Computed values

We ran DFT (PBEsol) on cubic Ba2UMgS6 (space group Fm-3m) and found that its elastic modulus C44 is 22.17 GPa, its ν (Hill average) is 0.298, its longitudinal sound velocity vl (polycrystalline) is 4.497 km/s, its transverse wave speed cT in a polycrystalline solid is 2.413 km/s and its Debye temperature derived from elastic moduli is 275.3 K. When hexagonal MgLa2N (space group P6_3/mmc) (at the lattice parameters of MgSc2N) is calculated with MVS (remark: doubtful), the near-Fermi-level density of states (DOS, window half-width ≈ 0.2 eV) is 1.006 states/eV per atom. We ran DFT (PBEsol) on monoclinic MgZnSn2P4O16 (space group C2/m) (ε_biax = +3% in the (001) plane, all other strains zero) and found that its hole effective mass mh* harmonically averaged over directions is 2.440 mₑ, its E(ε) − E(0) is 16.73 meV per atom and its mean in-plane stress σ∥ (positive = tensile) is 7.741 GPa. When orthorhombic PuIn2 (space group Cmmm) (ε_biax = +2.25% in the (100) plane, all other strains zero) is calculated with HSEsol (remark: not the ground state), the calculated bandgap is 0.00 eV. When orthorhombic Pt3Cu5 (space group Cmmm) is calculated with EAM (force field) (remark: without LO-TO splitting), the highest phonon wavenumber at q = 0 (without LO–TO splitting) is 254 cm-1. When MoTaS2Se2 (space group P-6m2) (-0.8% biaxial strain in the (0001) plane) is calculated with rev-vdW-DF2, the near-Fermi-level density of states (DOS, window half-width ≈ 0.2 eV) is 0.501 states/eV per atom, the E(ε) − E(0) is 1.987 meV per atom and the mean in-plane stress σ∥ (positive = tensile) is -1.903 GPa. We ran DFT-LDA on triclinic C4H10O (space group P1) (6 GPa) and found that its volume per atom is 5.5 A^3/atom. In experiments on C4H10O (P1) at ambient pressure, the volume is 7.99 Å³/atom (110 K, diffraction). We ran optB88-vdW on RuIrO4 (space group Cmmm) (+2% uniaxial strain along [010]) and found that its volume per atom is 10.9 A^3/atom.